Calculated properties

| Crystal | Space group | lab value | Method | Result |
|---|---|---|---|---|
| double perovskite Ba2YSbO6 | Fm-3m | - | hybrid DFT (HSE06) | theoretical minimum direct energy gap 5.73 eV |
| Cd2AsI | Pna21 | - | hybrid DFT (HSE06) | theoretical minimum direct energy gap 1.56 eV |
| V(PO4)F | C2/c | - | hybrid DFT (HSE06) | theoretical minimum direct energy gap 2.88 eV |
| CuMnGaSe3 | Cm | - | hybrid DFT (HSE06) | theoretical minimum direct energy gap 1.43 eV; theoretical electronic band gap Eg with SOC included 1.43 eV |
| RaB6 | Pm-3m | - | hybrid DFT (HSE06) | theoretical minimum direct energy gap 0.72 eV |
| stannite Cu2ZnGeSe4 | I-42m | density 5.5 g/cm³ (tetragonal stannite, observed); Cu2ZnGeSe4 (I-4): band gap 1.38 eV (powder, diffuse reflectance) | hybrid DFT (HSE06) | theoretical minimum direct energy gap 0.88 eV; ρ_calc 5.45 g cm⁻³; energy relative to competing phases 7 meV per atom |
| Ba3IrC3N3 | P63/m | - | hybrid DFT (HSE06) | theoretical minimum direct energy gap 1.72 eV |
| GaSiO3 | P1 | - | hybrid DFT (HSE06) | theoretical minimum direct energy gap 4.64 eV |
| Ba2Te3 | P-1 | - | DFT (r2SCAN) | theoretical minimum direct energy gap 1.13 eV |
| Ca11Al14O32 | C2 | - | hybrid DFT (HSE06) | theoretical minimum direct energy gap 4.92 eV; ρ_calc 2.56 g cm⁻³; energy relative to competing phases -4 meV per atom |
| chalcopyrite GaCuTe2 | - | band gap 1.23 eV (chalcopyrite), band gap 1.24 eV (at about 300 K), density 5.99 g/cm³ (chalcopyrite) | HSE06+D3 | theoretical minimum direct energy gap 1.57 eV; theoretical electronic band gap Eg with SOC included 1.33 eV; ρ_calc 6.15 g cm⁻³; energy relative to competing phases -46 meV per atom |
| kyanite (Al2SiO5) | - | band gap 9.4 eV (kyanite, 300 K, normal-incidence specular reflectance) | DFT (r2SCAN) | theoretical minimum direct energy gap 6.74 eV |